Simulation summary

With PBE, we obtain for Al2 Bi1 O6 Sc1 (P-3m1, no. 164) a volume of 11.8 Å³/atom.

Calculations on Co1 Li7 Mn4 O12 (C2, no. 5) (+1% biaxial strain in the (001) plane) with PBEsol (remark: not the ground state) yield a volume of 8.5 Å³/atom.

Calculations on MoOF2 (P4/mmm) (at 3 GPa) with MACE-MPA-0 (machine-learned potential) yield a volume of 16.5 Å³/atom.

With PBEsol, we obtain for Cr1 Ge2 S3 (Immm, no. 71) (-1.2% uniaxial strain along [001]) a volume of 17.6 Å³/atom.

With PBEsol, we obtain for Li4 N2 Sr1 (I41/amd, no. 141) (-1% biaxial strain in the (001) plane) a volume of 13.5 Å³/atom.

With r²SCAN, we obtain for NiRu (P4/mmm) a volume of 12.0 Å³/atom.

With GFN1-xTB (tight binding), we obtain for Mo1 S1 Se1 (P-6m2, no. 187) (+1% uniaxial strain along [0001]) (remark: doubtful: it relaxed to a cell whose proportions differ from the given one's by over 8%) a volume of 19.2 Å³/atom.

Calculations on hcp Y (P63/mmc) with PET-OMat-S (machine-learned potential) yield a volume of 32.9 Å³/atom. In experiments on it, the volume is 33.79 Å³/atom (diffraction).

Calculations on Al (started as R-3m) with PET-MAD-S 1.6 (machine-learned potential) yield a volume of 15.9 Å³/atom. In experiments on it, the volume is 16.60 Å³/atom (diffraction).

Calculations on elpasolite Cs2LiLaI6 with LDA yield a volume of 41.0 Å³/atom.

With LDA, we obtain for I1 Nb1 P1 (P-6m2, no. 187) (at 1 GPa) a volume of 21.2 Å³/atom.

Calculations on Mg2Si (Fm-3m) with SevenNet-0 (machine-learned potential) yield a volume of 21.5 Å³/atom. Experiment gives it a volume of 21.22 Å³/atom (diffraction).

With PET-MAD-S 1.6 (machine-learned potential), we obtain for O5 V2 (P-1, no. 2) a volume of 13.2 Å³/atom. In the lab, O5 V2 (Pmmn) shows a volume of 12.65 Å³/atom (diffraction).

With PET-OMat-S (machine-learned potential), we obtain for wurtzite CdTe (P63mc) (started as wurtzite) a volume of 36.4 Å³/atom. Experiment gives CdTe (F-43m) a volume of 34.01 Å³/atom (diffraction).

Calculations on In2 N5 Sc2 Y1 (R-3m, no. 166) with PET-OMat-S (machine-learned potential) yield a volume of 12.7 Å³/atom.

Calculations on Re3O4 (R-3m) (at 6 GPa) with PBEsol yield a volume of 10.1 Å³/atom.

Calculations on Mo1 S4 W1 (P-6m2, no. 187) with rev-vdW-DF2 yield a volume of 17.9 Å³/atom.

With MACE-MPA-0 (machine-learned potential), we obtain for C3 Ge2 Si3 Sn2 (R3m, no. 160) (+2.4% biaxial strain in the (0001) plane) a volume of 17.7 Å³/atom.

Calculations on B1 In1 N1 P1 (Amm2, no. 38) with rVV10 yield a volume of 18.1 Å³/atom.

With PET-MAD-S 1.6 (machine-learned potential), we obtain for WMoGeSi3 (P4mm) a volume of 13.7 Å³/atom.

With vdW-DF, we obtain for Li2 Mg1 (Fd-3m, no. 227) a volume of 20.1 Å³/atom.

With PBEsol, we obtain for S1 Se2 Te1 Zn4 (Pm, no. 6) (-1.5% biaxial strain in the (010) plane) a volume of 22.4 Å³/atom.

With PBE, we obtain for Ca1 O6 Sr1 Ti2 (P4/mmm, no. 123) a volume of 12.0 Å³/atom.

With PBEsol, we obtain for Hf1 Si4 Ti1 W2 (Pmm2, no. 25) (at 10 GPa) a volume of 14.3 Å³/atom.